HfSiC2 [P63mc, no. 186], under biaxial strain of +1% in the (10-10) plane by GGA-PBEsol (remark: without LO-TO splitting) -> highest-frequency Γ mode without LO–TO splitting 825 cm-1
2H-AlN, ε_[0001] = +2%, uniaxial by MEAM (force field) (remark: without LO-TO splitting) -> highest-frequency Γ mode without LO–TO splitting 796 cm-1; vs measured: AlN (F-43m): highest zone-centre phonon = 646 cm⁻¹ (film, infrared spectroscopic ellipsometry)